Calculated properties

With PBEsol, we obtain for HfSi2N4 (R3m) a volume of 10.1 Å³/atom. With EAM (force field), we obtain for FeNi5 (P-3m1) (+1.2% uniaxial strain along [0001]) a volume of 11.1 Å³/atom. Calculations on In6As5Sb (P3m1, No. 156) (-1.5% isotropic strain within the (11-20) plane) with PBEsol yield a volume of 28.8 Å³/atom. Calculations on CoPtNi2Al4 (I4/mmm, No. 139) (-1.5% isotropic strain within the (001) plane) with SevenNet-l3i5 (machine-learned potential) yield a volume of 12.7 Å³/atom. With LDA, we obtain for ZnWO4 (P2/c, No. 13) (-0.75% [100] uniaxial strain) a volume of 10.5 Å³/atom. Experimentally, unstrained ZnWO4 (P2/c) has a volume of 11.07 Å³/atom (293 K, diffraction). With SevenNet-l3i5 (machine-learned potential), we obtain for CuAsO (Pnma) a volume of 14.9 Å³/atom. Calculations on CdTe (-4.5% [111] uniaxial strain) with WC yield a volume of 33.3 Å³/atom. Experimentally, unstrained CdTe (F-43m) has a volume of 34.01 Å³/atom (diffraction). With LAK, we obtain for SnSi3 (P3m1, No. 156) a volume of 24.2 Å³/atom. With MACE-MPA-0 (machine-learned potential), we obtain for AlBN2 (P3m1) a volume of 8.3 Å³/atom. With CHGNet 0.3.0+D3(BJ) (machine-learned potential), we obtain for H2Sb2HfO6 (P-3m1, No. 164) (at p = 6 GPa) a volume of 12.4 Å³/atom. Calculations on MgO (F-43m) with LDA yield a volume of 11.7 Å³/atom. In experiments on MgO (Fm-3m), the volume is 9.34 Å³/atom (diffraction). Calculations on MgCd2ZnTe4 (Cm, No. 8) with PET-OMAD-S (machine-learned potential) yield a volume of 32.4 Å³/atom. With optB88-vdW, we obtain for WC-type NbN (P-6m2) a volume of 11.1 Å³/atom. As measured, it has a volume of 10.44 Å³/atom (diffraction). With r2SCAN, we obtain for Ta2Se5 (Cmmm, No. 65) a volume of 28.5 Å³/atom. Calculations on RuMo (P3m1, No. 156) with MACE-MPA-0 (machine-learned potential) yield a volume of 14.9 Å³/atom. With MACE-MPA-0 (machine-learned potential), we obtain for YSc2InN4 (P4/mmm) a volume of 12.8 Å³/atom. With PBE, we obtain for CdZn7S8 (P3m1, No. 156) a volume of 20.8 Å³/atom. With r2SCAN, we obtain for WAlN2 (P3m1) (+2.4% biaxial strain in the (0001) plane) a volume of 11.5 Å³/atom. With PBE, we obtain for pyrochlore Ru2Hg2O7 a volume of 12.4 Å³/atom. Experiment gives it a volume of 12.06 Å³/atom (293 K, diffraction). With PET-OMat-S (machine-learned potential), we obtain for SnWO5 (Pm, No. 6) (+1.5% isotropic strain within the (010) plane) a volume of 14.6 Å³/atom. With LDA, we obtain for ScGaAlInO6 (R3, No. 146) (+1.5% [0001] uniaxial strain) a volume of 10.3 Å³/atom. Calculations on SnSi4C5 (R3m, No. 160) with PET-MAD-S 1.6 (machine-learned potential) yield a volume of 11.5 Å³/atom. Calculations on InGa4P3As2 (R3m, No. 160) (+2% [0001] uniaxial strain) with PBE yield a volume of 23.4 Å³/atom. Calculations on NaKNb2O6 (R3, No. 146) with LDA yield a volume of 12.2 Å³/atom.